DFT results

Formula; Space group; System; Method; Remark; Result; measured
TaTi3Si3Ge; Pmm2, no. 25; neutral Ta_Ge, 32-atom host supercell, chemical potentials taken from the elemental phases; r²SCAN+SOC; doubtful: it includes the strain energy of another functional's geometry; formation energy E_f 0.7 eV; -
ordered W0.5Mo0.5Se2; Pmma, no. 51; two-dimensional structure, thickness of 2 layers; optB88-vdW; -; CBM depth below vacuum 4.0 eV; -
TiNiAl2(100); I4/mmm, no. 139; 4.3 Å slab; DFT-PBE; -; vacuum work function 4.2 eV; -
Sr3SeTe2; P-6m2, no. 187; neutral Vac_Sr (next to 3 Se and 3 Te), 24-site supercell; DFT-PBEsol; doubtful: the moment doesn't fit the electron count, so bands are partly filled on this k-mesh; "net spin magnetic moment per cell 0.922 Bohr magnetons; largest single-site spin moment (m_max) 0.109 Bohr magnetons"; -
TiW2(11-20); P-3m1, no. 164; 6.7 Å slab; DFT-PBEsol; -; vacuum work function 4.8 eV; -
wurtzite MgTe; P63mc; -; HSE03; -; "calculated largest gap near E_F 3.096 eV; calculated E_gap (HOMO-LUMO) 3.096 eV"; band gap = 3.49 eV (β, wurtzite, direct)
Ta2VB6; R-3m, no. 166; Mo_V, 1 of 4 replaced; PET-OMat-S (machine-learned potential); -; ΔE_sub 1.3 eV; -
CoSe; P63/mmc, no. 194; -; DFT-PBE; -; N(E) within ~0.4 eV of E_F 0.910 states/eV per atom; -
Fe3Ge(111); Pm-3m, no. 221; 6.2 Å slab; DFT-PBE; -; vacuum work function 4.6 eV; -
Ni2AlAs(010); Pmc21, no. 26; 16.7 Å slab; DFT-PBE; doubtful: it includes the strain energy of another functional's geometry; surface energy per unit area 1.0 J m-2; -
ordered Ta0.5Nb0.5Co2; F-43m, no. 216; -; DFT-PBEsol; -; "N(E) within ~0.4 eV of E_F 1.453 states/eV per atom; spin polarization near E_F -5.20 %"; -
CuSe; Pmmn; -; PBE+D3(BJ); -; "N(E) within ~0.2 eV of E_F 0.476 states/eV per atom; ⟨v_F⟩ 5.226 10⁵ m/s"; -
Mo2Fe; -; (001) film, about 13 Å thick ({110} on the underlying cubic axes), with Re for the outermost Mo; PW91; -; net spin moment 0.7 μ_B/atom; -
NaTl-type LiZn; Fd-3m; (111) surface, 3.6 Å film; DFT-r2SCAN; -; N(E) within ~0.2 eV of E_F 0.484 states/eV per atom; -
LiIO3; P3, no. 143; -; r²SCANh; -; "calculated largest gap near E_F 5.023 eV; calculated E_gap (HOMO-LUMO) 5.023 eV"; LiIO3 (P63): band gap = 4.0 eV (room-temperature experimental gap)
CaF2-type NiSi2(111); -; 15.6 Å slab; DFT (LDA); -; vacuum work function 4.8 eV; NiSi2 (Fm-3m): work function = 5.03 eV
Sb; -; (10-11) thin film, ca. 11 Å thick; DFT-HSE06; doubtful: this k-mesh is coarse for a metal; vacuum work function 4.7 eV; -
Zn; Fm-3m; (001) surface, 9.6 Å film; rSCAN; doubtful: the k-mesh, or the interpolation on it, may be too coarse; N(E) within ~0.2 eV of E_F 0.357 states/eV per atom; -
InPS4; I-4, no. 82; -; DFT-PBEsol; -; "calculated largest gap near E_F 2.270 eV; calculated E_gap (HOMO-LUMO) 2.270 eV"; band gap = 3.44 eV
In3GaPAs2Sb; Pm, no. 6; -; MACE-MPA-0 (machine-learned potential); -; atomic volume 29 Å3/atom; -
ordered Al1.5Ga0.5O3; R3, no. 146; -; DFT-PBEsol; -; heat of formation -2.8 eV atom⁻¹; -
Si3Ge2Sn; Imm2, no. 44; neutral Si_Sn, 30-atom host supercell, chemical potentials taken from the elemental phases; DFT-PBE; -; formation energy E_f -0.3 eV; -
rutile (TiO2); -; (100) face, 11.5 Å slab; PBE+U; -; ionization potential 7.6 eV; TiO2 (P42/mnm): ionisation energy = 8.2 eV ((110) face)
Cd4TeSe3; P-43m; -; BLYP; -; heat of formation -0.6 eV atom⁻¹; -